DFT results

PBE gives C1 Hf1 N1 Ti1 in P4/mmm (biaxially strained by +2% in the (001) plane) a volume of 11.4 A^3/atom.
PBEsol gives ordered Zr0.25Ti0.75Si0.75Ge0.25 in Pm (biaxially strained by +1.5% in the (010) plane) a calculated band-gap energy of 0.00 eV.
MS2 predicts that a two-dimensional crystal of ordered FeS0.5Te0.5 (uniaxial strain εyy = +4.8%, y in-plane and ⊥ shortest lattice vector) (remark: doubtful) has a workfunction of 4.45 eV.
PBE predicts that ordered Hf0.5Zr0.5N in C2/m (+3% [001] uniaxial strain) has a unit cell dimension a of 12.28 Å, a b of 3.154 Å, a lattice parameter c of 5.668 Å, a D_calc of 10.15 g/cm3, a nearest-neighbor distance averaged over all atoms of 2.275 Å and a shortest N nearest-neighbour distance of 2.266 Å.
rev-vdW-DF2 gives Fe1 Se1 in P4/nmm (biaxially strained by -0.5% in the (001) plane) (remark: doubtful) a volume of 18.1 A^3/atom. In the lab, unstrained Fe1 Se1 (P4/nmm) shows a volume of 19.65 Å³/atom (293 K, diffraction).
PBEsol gives HfPtSe2Te2 in P2/m (at 6 GPa) a D(E) averaged from about 0.2 eV below to about 0.2 eV above EF of 0.327 states/eV per atom.
PW91 predicts that ordered Mg0.5Zn0.5SnO3 in Cm has an electron effective mass m* of 0.25 m₀.
PBEsol predicts that Mg1 Mn4 S6 in R-3 (biaxially strained by -3.6% in the (0001) plane) has a volume of 14.4 A^3/atom.